First-principles data

Formula & Space group & Case & Theory & Mean atomic volume [Å³ per atom] & experiment \\
\hline
CNSi2Ti4 & P-3m1 & - & HSE06 hybrid DFT & 12 & - \\
CuNiO2 & I4_122 & +1% equibiaxial strain in (100) & r2SCAN meta-GGA & 10 & - \\
Co2CuTa3 & P4/mmm & - & MACE-MPA-0 (machine-learned potential) & 14 & - \\
Fe2Co5Ni & I4/mmm & - & EAM (force field) & 11 & - \\
ordered Mg0.4Zn0.4Cd0.2Se0.8Te0.2 & Cm & R3m configuration, 20% heteroatomic pairs & r2SCAN meta-GGA & 27 & - \\
AlCeGa3Ni & Cmcm & - & HSE06 hybrid DFT & 17 & - \\
C20H14N4 & P-1 & at 3 GPa & r2SCAN+D3(BJ) & 8 & - \\
C6H5N3OTe & P21 & at 6 GPa & rVV10 & 9 & - \\
CoGeMo2 & F-43m & - & DFT (PBEsol) & 14 & - \\
Zr2TiS4Se2 & P3m1 & +2% uniaxial strain along [11-20] & rev-vdW-DF2 & 22 & - \\
Mg5Zn & Amm2 & - & r2SCAN+SOC & 21 & - \\
Cu3SbSe4 & I-42m & -2.25% equibiaxial strain in (110) & DFT (PBEsol) & 22 & unstrained Cu3SbSe4 (I-42m): volume = 22.59 Å³/atom (diffraction) \\
ordered Mo0.75W0.25Te2 & Imm2 & +0.75% equibiaxial strain in (010) & r2SCAN+rVV10 & 26 & - \\
Cu7Ni5 & P3m1 & +2.4% equibiaxial strain in (0001) & DFT (PBEsol) & 11 & - \\
Bi2SbTi & Cmc2_1 & - & AM05 & 25 & - \\
ordered Sn0.5Ge0.5S0.25Se0.75 & I4/mmm & pressure: 4 GPa & DFT (PBEsol) & 22 & - \\
CoLa4N4Pd & Cmmm & - & r2SCAN meta-GGA & 18 & - \\
ordered Sn0.1Ge0.3Si0.6 & R3m & - & DFT-LDA & 21 & - \\
Ni2NpSi2 & I4/mmm & +1.5% equibiaxial strain in (110) & HSE06 hybrid DFT & 15 & - \\
hollandite TiO2 & I4/m & - & DFT (PBEsol) & 13 & TiO2 (P42/mnm): volume = 10.41 Å³/atom (diffraction) \\
InN5Sc3Y & Imm2 & - & DFT (PBEsol) & 12 & - \\
Hf3Se8Ta & R-3m & - & r2SCAN+D3(BJ) & 25 & - \\
ordered Hg0.75Zn0.25Se & Amm2 & - & SOGGA & 27 & - \\
KLaSn2O6 & P4/mmm & - & DFT (PBEsol) & 13 & - \\
AsIn3PSb & Pm & -1% equibiaxial strain in (001) & PET-OMAD-S (machine-learned potential) & 29 & - \\
Ag3BaGa4PdSr & I2_12_12_1 & +4.5% uniaxial strain parallel to [001] & r2SCAN meta-GGA & 22 & - \\
NbSn2S5Se & P3m1 & -1.5% uniaxial strain along [11-20] & rev-vdW-DF2 & 22 & - \\
NbO8Ti2Zr & P422 & - & r2SCAN meta-GGA & 10 & - \\
AsF6IrO2 & Cmmm & - & rev-vdW-DF2 & 14 & - \\
elemental sulfur & P3_221 & pressure: 1 GPa & r2SCAN+D3(BJ) & 22 & S (Fddd) at ambient pressure: volume = 25.52 Å³/atom (diffraction) \\
V2WO8 & Cmm2 & +1% biaxial strain in the (001) plane & DFT (PBEsol) & 13 & - \\
B2 FeRh & Pm-3m & - & SevenNet-l3i5 (machine-learned potential) & 14 & volume = 13.41 Å³/atom (diffraction) \\